PBE+D3(BJ) run on trigonal Te (P3121), -4.5% uniaxial strain along [1-100], other dimensions held finished: lowest optical phonon at the zone centre (negative if imaginary) = 75.95 cm⁻¹
PBE run on Pt finished: density of states within about 0.2 eV of the Fermi level = 1.886 states/eV per atom, mean Fermi velocity = 4.045 10⁵ m/s, shear modulus (Hill average) = 54.99 GPa, Young's modulus (Hill average) = 153.7 GPa, elastic constant C11 = 308.7 GPa, elastic constant C12 = 221.2 GPa; vs measured: shear modulus = 61 GPa (polycrystal, 291 K, pure, cast), Young's modulus = 171 GPa (fcc, 293 K, static), C11 = 346.7 GPa (single crystal, 300 K), C12 = 251 GPa (fcc)
TPSS run on C49 TiSi2 (remark: doubtful: the average over energy may be far from the value at the Fermi level itself, and can even change the other way) finished: density of states within about 0.2 eV of the Fermi level = 0.261 states/eV per atom
vdW-DF-cx run on W3MoS2Te6 (Pm), at 1 GPa finished: volume = 23 Å³/atom
r2SCAN+rVV10 run on magnesium tin oxide Mg3SnO (Pm-3m, No. 221) finished: bulk modulus = 80 GPa
PBE+D4 run on Lu4Bi3P (Pm-3m) finished: volume = 27 Å³/atom
PBE run on TiMo (Cmmm) finished: density of states within about 0.2 eV of the Fermi level = 1.146 states/eV per atom, mean Fermi velocity = 4.615 10⁵ m/s
PBEsol run on Ti2CH (R-3m, No. 166), on the lattice of Hf2CH finished: density of states within about 0.2 eV of the Fermi level = 0.614 states/eV per atom, mean Fermi velocity = 3.034 10⁵ m/s
r2SCAN+rVV10 run on MnPS3 (C2/m, No. 12), +0.75% uniaxial strain along [010] finished: lattice constant a = 6.011 Å, lattice constant b = 10.52 Å, lattice constant c = 6.759 Å, density = 2.959 g/cm³, mean distance to the nearest neighbour = 2.141 Å, shortest distance from S to its first shell of neighbours = 2.025 Å; vs measured: MnPS3 (C2/m): a = 6.077, b = 10.524, c = 6.796 Å (on the paper's own axes)
PET-OMat-S (machine-learned potential) run on cobalt thallium nitride Co3TlN (Pm-3m, No. 221) finished: formation energy = 0.1 eV/atom
SevenNet-l3i5 (machine-learned potential) run on cobalt nickel silicide CoNi3Si8 (P4/mmm, No. 123) finished: formation energy = -0.4 eV/atom
r2SCAN run on SbMoN (P4/nmm, No. 129) finished: density of states within about 0.2 eV of the Fermi level = 0.261 states/eV per atom